First-principles data

According to N12, AgMnInS3 (space group P1) has a maximum local spin moment of 3.951 Bohr magnetons.
At the DFT-LDA level, Pb$_2$Si$_3$Ge$_3$ (space group Cm, #8) shows a θ$_D$ from elastic constants of 295.9 K.
At the rev-vdW-DF2 level, Hf$_3$S$_2$SeTe$_3$ (space group R3, #146) shows a mean density of states in a window of roughly ±0.2 eV centred on E$_F$ of 0.177 states/eV per atom.
At the DFT (r2SCAN) level, Nb4N5 (space group I4/m) (-0.8% biaxial strain in the (001) plane) shows a lattice constant a of 6.828 Å, a lattice constant c of 4.293 Å, a ρ$_{calc}$ of 7.329 g/cc, a mean distance to the closest neighbouring atom of 2.107 Å, a smallest first-neighbour distance of niobium of 2.070 Å and a longest center-to-vertex distance in the Nb coordination polyhedron of 2.205 Å. In experiments on unstrained Nb4N5 (I4/m), a = 6.853, c = 4.27 Å (powder).
According to DFT (r2SCAN), Cs$_2$CuPbF$_6$ (space group Fm$\bar{3}$m, #225) has a heat of formation of -2.50 eV per atom.
According to DFT (r2SCAN), AgCu$_2$Sn$_4$ (space group R$\bar{3}$m, #166) (remark: doubtful) has a mean density of states in a window of roughly ±0.2 eV centred on E$_F$ of 0.397 states/eV per atom.
At the DFT (PBEsol) level, Zn2CdHgS4 (space group P-42m) shows a hole effective mass (harmonic mean over directions) of 0.247 m0, a G$_{Hill}$ of 23.86 GPa, a Hill Young's modulus E$_H$ of 64.20 GPa, a maximum phonon frequency at Γ (simulation cell) of 302.9 1/cm, a formation energy referenced to the P$\bar{4}$3m phases of Cd$_3$HgS$_4$ and Zn$_3$HgS$_4$ of 5.108 meV per atom and a Voigt-Reuss-Hill Poisson ratio ν$_{VRH}$ of 0.345.
At the DFT (r2SCAN) level, Al$_4$AsSb$_3$ (space group Pmm2, #25) shows a lowest zone-centre optic mode frequency (negative when imaginary) of 66.17 1/cm.
At the DFT-LDA level, CsK$_2$InCl$_6$ (space group R3, #146) (-2% biaxial strain in the (0001) plane) shows a mean atomic volume of 30.6 Å³/atom.
At the hybrid DFT (HSE06) level, KNaGa$_2$Si$_2$ (space group P4mm, #99) (on the lattice of KNaAl2Si2) (remark: doubtful) shows a mean density of states in a window of roughly ±0.2 eV centred on E$_F$ of 0.077 states/eV per atom.
According to DFT (r2SCAN), ScIrGa$_2$ (space group Cmcm, #63) (-3% uniaxial strain along [010]) has a longest center-to-vertex distance in the Ga coordination polyhedron of 3.209 Å and a mean transverse strain ε$_{trans}$ of 1.192 %.
According to SevenNet-l3i5 (machine-learned potential), Al$_2$PSb (space group R3m, #160) has a mean atomic volume of 25.2 Å³/atom.
At the DFT (r2SCAN) level, InN (space group F-43m) shows a lattice constant a of 4.999 Å, a ρ$_{calc}$ of 6.849 g/cc, a mean distance to the closest neighbouring atom of 2.165 Å, a smallest first-neighbour distance of indium of 2.165 Å and a longest center-to-vertex distance in the In coordination polyhedron of 2.165 Å. Experiment gives it a = 4.98 Å (cubic, 300 K) and a density of 6.97 g/cm³ (cubic, X-ray).
At the WC level, MgCdHf$_2$O$_6$ (space group Amm2, #38) shows a calculated band gap of 3.19 eV.
At the r2SCAN+D3(BJ) level, C$_5$Sb$_4$ (space group R3c, #161) shows a heat of formation of 1.41 eV per atom.
According to DFT (PBEsol), MgCa$_2$F$_6$ (space group P$\bar{3}$1m, #162) (+3% uniaxial strain along [0001]) has a total energy per atom referenced to zero strain of 1.858 meV per atom and an applied uniaxial stress (σ > 0 for tension) of 1.502 GPa.
According to MACE-MPA-0 (machine-learned potential), B3 zinc(II) oxide (+0.8% biaxial strain in the (110) plane) has a total energy per atom referenced to zero strain of 1.028 meV per atom and a mean biaxial stress (tension positive) of 1.657 GPa.
According to DFT (PBEsol), In$_2$Al$_5$As$_4$Sb$_3$ (space group R3m, #160) has a bulk modulus B$_0$ of 57 GPa.
According to DFT (PBEsol), Rb$_3$RhH$_6$ (space group Fm$\bar{3}$m, #225) (-2.4% uniaxial strain along [110]) has a calculated smallest direct gap of 2.994 eV.
According to r2SCAN+rVV10, PdTeSe (space group P2$_1$/c, #14) (+0.8% uniaxial strain along [010]) has a lowest zone-centre optic mode frequency (negative when imaginary) of 43.77 1/cm.
According to PET-OMat-S+D3(BJ) (machine-learned potential), Rb2Li2CaZnSe4 (space group C222) (+3.38% shear strain between [010] and [001]) has a total energy per atom referenced to zero strain of 0.790 meV per atom and a shear component of the stress tensor of 0.283 GPa.
At the M11-L level, RbLiCdTe$_2$ (space group I$\bar{4}$m2, #119) shows an effective mass of electrons of 0.27 m0.
At the SevenNet-l3i5 (machine-learned potential) level, monoclinic BaAgAuF6 (barium silver gold fluoride) (space group C2) shows a lowest zone-centre optic mode frequency (negative when imaginary) of 45.12 1/cm.
At the optB88-vdW level, W3Ru (space group Immm) shows a mean atomic volume of 15.7 Å³/atom.
According to DFT (r2SCAN), ZrTiSe$_4$ (space group P$\bar{1}$, #2) (remark: doubtful: this method may have relaxed the cell to another structure than the given one) has a maximum phonon frequency at Γ (simulation cell) of 279.8 1/cm.
According to HSEsol, Cu$_2$TiBr$_6$ (space group R$\bar{3}$, #148) has a calculated smallest direct gap of 1.648 eV.
According to OFR2, Pd$_5$In (space group P4/mmm, #123) has a heat of formation of -0.21 eV per atom.
At the WC level, MgCd$_2$O$_3$ (space group Immm, #71) shows a calculated smallest direct gap of 0.917 eV.
At the DFT (r2SCAN) level, Sc$_6$AlFeO$_2$ (space group Fm$\bar{3}$m, #225) (remark: doubtful: the result may have an error that comes from the set-up or the analysis) shows a maximum phonon frequency at Γ (simulation cell) of 477.5 1/cm.
According to PET-MAD-S 1.6 (machine-learned potential), ZnSiN2 (space group R-3m) (+1.6% uniaxial strain along [0001]) has a total energy per atom referenced to zero strain of 3.352 meV per atom and an applied uniaxial stress (σ > 0 for tension) of 7.968 GPa.
At the HISS level, PtSnSeS2 (space group C2/m) (-1.5% biaxial strain in the (010) plane) shows a calculated band gap of 2.35 eV.
At the r2SCAN+D3(BJ) level, In2TeS4 (space group C2/m) (-2.25% biaxial strain in the (001) plane) shows a total energy per atom referenced to zero strain of 4.124 meV per atom and a mean biaxial stress (tension positive) of -1.149 GPa.